First-principles data

According to r2SCAN, YMg₂Ga₂ (space group P4/mmm) has a total magnetic moment per atom of 0.00 Bohr magnetons per atom.
At the r2SCAN+rVV10 level, Y₂SnTe (space group P4/mmm) shows a volume per atom of 29.5 Å^3/atom.
According to r2SCAN, Sc₂Au₂Sn(310) surface (space group P4/mbm) has a specific surface energy of 1.18 J/m².
According to r2SCAN+rVV10, D022 TiAl3 (space group I4/mmm) has an incompressibility of 117 GPa. In the lab, it shows a bulk modulus of 97 GPa (ultrasonic pulse echo).
According to r2SCAN, Mg₂₆CoO₂₇ (space group Fm3̄m) has an E_f of -2.93 eV atom⁻¹.
At the an optimally tuned hybrid (PBE-based, with a spin-orbit correction) level, β-gallium oxide shows an offset of the lowest direct gap above the band gap, calculated with the optimally tuned hybrid of 0.00 eV.
At the r2SCAN+rVV10 level, Ba₂AgO₂Br(101̄4) surface (space group R3̄m) shows a valence band maximum below the vacuum level of 4.25 eV.
At the r2SCAN level, AgMg₂₆O₂₇ (space group I4/mmm) shows a volume per atom of 9.4 Å^3/atom.
According to r2SCAN, FeSi31 (space group I-43m) has a ρ_calc of 2.41 g/cc, an energy relative to competing phases of 107 meV/atom and a cohesive energy (E_coh) of 4.59 eV atom⁻¹.
At the r2SCAN+rVV10 level, SrGaSiH (space group P3m1) shows a ρ_calc of 4.19 g/cc, an energy relative to competing phases of -21 meV/atom and a cohesive energy (E_coh) of 3.56 eV atom⁻¹.
According to r2SCAN+rVV10, SrAlGeH(011̄1) surface (space group P3m1) (remark: may be polar) has a specific surface energy of 1.04 J/m².
At the LDA level, Sc₂Au(210) surface (space group Pnma) shows a specific surface energy of 1.56 J/m².